Crystal  Space group  Theory  Remark  Theoretical band-gap energy [eV]  measured
La9In2Ga  P4/mmm  r2SCAN  -  0.00  -
Rb₄PtO₂  No. 166  HSE06  -  2.20  -
SrSn₂S₄  No. 62  HSE06  -  2.06  -
Zr₂TiNi₂Pd₂As₄  No. 6  HSE06  -  0.00  -
Na₅Dy₄Si₄O₁₆F  No. 82  HSE06  4f levels left out  6.66  -
CaPbZn₂F₈  No. 82  HSE06  -  6.55  -
HfNi₂Pd  No. 123  r2SCAN  -  0.00  -
Sc₅GaTe₄  No. 87  r2SCAN  -  0.00  -
NaSn₂  No. 12  HSE06  -  0.15  -
LaY₃P₄  No. 65  HSE06  -  0.00  -
strontium nitride hydride  No. 227  HSE06  -  2.51  -
K₃As₂Br₉  No. 164  r2SCAN+rVV10  -  1.97  -
Rb₂NiPu₃O₁₂  No. 166  HSE06  -  2.17  -
Hf₃ZrN₄  No. 221  HSE06  -  0.00  -
Nd₄N₂Te₃  No. 62  HSE06  4f levels left out  1.36  -
Ga₇AlO₁₂  No. 2  HSE06  -  4.38  -
KUS₃  No. 221  HSE06  -  1.60  -
YbBi₂O₄  No. 11  HSE06  -  0.00  -
C18H14N2O2S2  P21/c  r2SCAN+rVV10  -  2.11  optical gap 2.46 eV (diffuse reflectance)
Sc2V3O8  P-1  HSE06  -  1.98  -
Rb6CuSi2O8  P-1  HSE06  -  3.76  -
Cs₂Hg₂UTe₄  No. 10  HSE06  -  1.33  -
Li₃PaSn₂Se₆  No. 12  r2SCAN  -  0.87  -
NaPb2PuBr8  P-1  HSE06  -  3.18  -